Formula; Theory; Mean atomic volume [Å^3/atom]; measured
zircon-type CeSiO4; HSEsol; 12.3; volume = 12.49 Å³/atom (diffraction)